First-principles data

With PBE+D3(BJ), we obtain for AgYNF [P3m1] (remark: doubtful) a mean distance to the nearest neighbour of 2.280 Å and a mean distance from the Y site to its first shell of neighbours of 2.243 Å.

Calculations on ordered GaSe0.25S0.75 [P3m1] (+1.6% biaxial strain parallel to (0001), zero out-of-plane strain) with PBE+D3 yield a hole mass (harmonic mean over directions) of 0.324 m_e.

With GGA-PBE, we obtain for scandium aluminate [R32] (+2.4% uniaxial deformation along [0001]) a volume of 10.5 Å³/atom. Experimentally, unstrained ScAlO3 (Pnma) has a volume of 9.30 Å³/atom (283 K, diffraction).

With PBE+D3(BJ), we obtain for W2MoReS8 [P3m1] (+2.4% axial strain along [11-20] at fixed cross-section) a density of states within about 0.4 eV of the Fermi level of 0.258 states/eV per atom, an energy relative to the unstrained cell of 5.236 meV/atom and a uniaxial stress, positive in tension of 3.887 GPa.

With GGA-PBEsol, we obtain for NbP [I41md] (remark: without LO-TO splitting) a highest zone-center phonon of 392 cm-1. When NbP (I41md) is measured, the highest zone-centre phonon is 389.2 cm⁻¹ (non-centrosymmetric body-centred tetragonal (NbAs type), single crystal, 300 K, polarized micro-Raman).

Calculations on ordered W0.5Mo0.5SSe [P3m1] (+0.5% (0001) biaxial strain) with DFT-LDA yield an electron effective mass of 0.52 m_e.

With PET-OMat-S+D3(BJ) (machine-learned potential), we obtain for Hf3Si3P8 [C2] a bulk modulus of 77 GPa.

With DFT-LDA, we obtain for ReSSe [P-3m1] (+3% (0001) biaxial strain) a calculated band gap of 0.00 eV. Experiment gives unstrained ReSSe (alloy, P-1) an optical gap of 1.39 eV (exciton peak in optical absorption).

With GW (G₀W₀@LDA), we obtain for yttrium thiophosphate [I-4] a calculated smallest direct gap of 3.327 eV.

Calculations on TiTaVSi6 [P2] (+1% (100) biaxial strain) with r2SCAN meta-GGA yield a density of states within about 0.2 eV of the Fermi level of 0.288 states/eV per atom, an energy relative to the unstrained cell of 3.835 meV/atom and a mean in-plane stress, positive in tension of 4.480 GPa.

Calculations on BaSrRuO4 [I4mm] (-1.5% (001) biaxial strain) with LAK yield a calculated band gap of 0.00 eV.

With r2SCAN meta-GGA, we obtain for AuIn [Fm-3m] a density of states within about 0.2 eV of the Fermi level of 0.339 states/eV per atom and an energy relative to the P4/mmm structure of -116.3 meV/atom.